{"compound": "rutile titania", "space_group": "P42/mnm", "system": "shear strain of +3% between the [001] and [100] directions", "method": "GFN1-xTB (tight binding)", "hole mass (harmonic mean over directions) [m_e]": 0.860, "energy relative to the unstrained cell [meV/atom]": 2.660, "shear stress [GPa]": 3.059, "observed": "unstrained TiO2 (anatase, I41/amd): hole mass = 0.8 m_e"}
{"compound": "BiSbS3", "system": "2D form", "method": "DFT-PBE", "hole mass (harmonic mean over directions) [m_e]": 0.657}
{"compound": "cobalt aluminum oxide spinel", "method": "DFT (LDA)", "hole mass (harmonic mean over directions) [m_e]": 3.783, "largest spin moment on one atom [μB]": 2.437, "observed": "ordered moment = 2.4 μB (spinel, powder, for Co, 1.6 K, zero-field 59Co NMR with measured hyperfine coupling)"}
{"compound": "tetragonal Sn2Ba3", "space_group": "P43212", "system": "[001] axis strained uniaxially by -0.5%", "method": "DFT (LDA)", "hole mass (harmonic mean over directions) [m_e]": 0.796, "energy relative to the unstrained cell [meV/atom]": 0.171, "uniaxial stress, positive in tension [GPa]": -0.257}
{"compound": "monoclinic mercurous sulphate", "space_group": "P2/c", "system": "-3% isotropic strain within the (001) plane", "method": "r²SCAN+rVV10", "hole mass (harmonic mean over directions) [m_e]": 0.507}
{"compound": "hexagonal Pb2KPCl2", "space_group": "P-6m2", "method": "PW91", "hole mass (harmonic mean over directions) [m_e]": 0.615}
{"compound": "trigonal ZrTiS4", "space_group": "P3m1", "system": "[11-20] axis strained uniaxially by +1.5%", "method": "WC", "remark": "doubtful: the gap is so narrow that the bands may be inverted", "hole mass (harmonic mean over directions) [m_e]": 0.538}
{"compound": "triclinic Si3GeN4SeO", "space_group": "P1", "system": "+1.5% equibiaxial strain in (100), other strain components zero", "method": "PBE+D3(BJ)", "remark": "doubtful", "hole mass (harmonic mean over directions) [m_e]": 3.112}
{"compound": "Ga2B3P5", "space_group": "Imm2", "method": "DFT-r2SCAN", "remark": "doubtful", "hole mass (harmonic mean over directions) [m_e]": 0.270}
{"compound": "In5GaAl2N8", "space_group": "Cm", "method": "DFT-r2SCAN", "hole mass (harmonic mean over directions) [m_e]": 0.378}
{"compound": "orthorhombic Ti3SrBa2O9", "space_group": "Cmmm", "system": "at p = 5 GPa", "method": "DFT-r2SCAN", "remark": "doubtful", "hole mass (harmonic mean over directions) [m_e]": 1.160}
{"compound": "Cs2BiAsO4", "space_group": "C2", "system": "on the lattice of Cs2BiSbO4", "method": "DFT-r2SCAN", "hole mass (harmonic mean over directions) [m_e]": 3.295}
{"compound": "orthorhombic W2Se3Te", "space_group": "Pmc21", "method": "optB88-vdW", "hole mass (harmonic mean over directions) [m_e]": 0.902}
{"compound": "orthorhombic SnHf2GeO8", "space_group": "Cmmm", "method": "DFT-PBEsol", "hole mass (harmonic mean over directions) [m_e]": 1.721, "shear modulus (Hill average) [GPa]": 106.1, "Young's modulus (Hill average) [GPa]": 273.7, "Poisson's ratio (Hill average)": 0.290, "longitudinal speed of sound in a polycrystal [km/s]": 6.661}
{"compound": "Li2TaNbS6", "space_group": "R3", "method": "DFT-PBE", "hole mass (harmonic mean over directions) [m_e]": 0.738}
{"compound": "Al4Se3S", "space_group": "P3m1", "system": "on the lattice of Ga4Se3S", "method": "rev-vdW-DF2", "hole mass (harmonic mean over directions) [m_e]": 0.402}
{"compound": "BiSbO4", "space_group": "Cmmm", "method": "vdW-DF-cx", "hole mass (harmonic mean over directions) [m_e]": 0.701}
{"compound": "orthorhombic Cd2PbTe3", "space_group": "Imm2", "method": "DFT-PBEsol", "remark": "doubtful", "hole mass (harmonic mean over directions) [m_e]": 0.452}
{"compound": "monoclinic Al3InN4", "space_group": "Cm", "system": "[001] axis strained uniaxially by -1%", "method": "PBE+D3(BJ)", "remark": "doubtful", "hole mass (harmonic mean over directions) [m_e]": 0.892}
{"compound": "monoclinic ZnMg5O6", "space_group": "C2/m", "system": "shear strain of +4.5% between the [001] and [010] directions", "method": "PBEsol+U", "remark": "doubtful", "hole mass (harmonic mean over directions) [m_e]": 2.012}
{"compound": "caesium silver antimony iodide double perovskite", "method": "DFT-PBE", "hole mass (harmonic mean over directions) [m_e]": 0.331}
{"compound": "tetragonal lead zirconate titanate 50/50", "space_group": "P4/mmm", "method": "DFT-PBEsol", "hole mass (harmonic mean over directions) [m_e]": 0.431, "shear modulus (Hill average) [GPa]": 89.31, "Young's modulus (Hill average) [GPa]": 229.7, "elastic constant C11 [GPa]": 298.2, "elastic constant C12 [GPa]": 136.2, "observed": "PbZr0.5Ti0.5O3 (alloy): shear modulus = 30 GPa (ceramic, sample possibly porous)"}
{"compound": "Cu2O", "space_group": "Pn-3m", "method": "PBEsol+D3(BJ)", "hole mass (harmonic mean over directions) [m_e]": 0.307, "observed": "hole mass = 0.58 m_e (cuprite)"}
{"compound": "Ti2SSe3", "system": "2D form, in the Sn2SSe3 lattice", "method": "rev-vdW-DF2", "hole mass (harmonic mean over directions) [m_e]": 0.252}
{"compound": "monoclinic BiSbSe3", "space_group": "Cc", "method": "PBE+D4", "remark": "doubtful: the gap is so narrow that the bands may be inverted", "hole mass (harmonic mean over directions) [m_e]": 0.510}
{"compound": "trigonal Al2LaYO6", "space_group": "P-3m1", "method": "DFT-PBE", "hole mass (harmonic mean over directions) [m_e]": 1.742}
{"compound": "GeSi2O6", "space_group": "C2", "system": "+3% biaxial strain in the (001) plane", "method": "DFT-r2SCAN", "remark": "doubtful", "hole mass (harmonic mean over directions) [m_e]": 3.266}
{"compound": "monoclinic Ti3HfO8", "space_group": "C2/m", "system": "shear strain of +0.75% between the [100] and [010] directions", "method": "DFT-PBEsol", "hole mass (harmonic mean over directions) [m_e]": 2.598, "energy relative to the unstrained cell [meV/atom]": 0.220, "shear stress [GPa]": 0.864}
{"compound": "LaPbAlTiO6", "space_group": "F-43m", "method": "DFT-PBE", "hole mass (harmonic mean over directions) [m_e]": 0.945}
{"compound": "orthorhombic ZnMg2O3", "space_group": "Immm", "system": "+3% isotropic strain within the (001) plane", "method": "DFT-PBE", "remark": "doubtful", "hole mass (harmonic mean over directions) [m_e]": 2.502}
{"compound": "Cd2PCl", "space_group": "P4mm", "method": "DFT (LDA)", "remark": "doubtful", "hole mass (harmonic mean over directions) [m_e]": 0.886}
{"compound": "tetragonal B2PN", "space_group": "P-4m2", "method": "DFT-r2SCAN", "hole mass (harmonic mean over directions) [m_e]": 0.275, "shear modulus (Hill average) [GPa]": 222.8, "Young's modulus (Hill average) [GPa]": 505.9, "elastic constant C11 [GPa]": 524.0, "elastic constant C12 [GPa]": 36.37}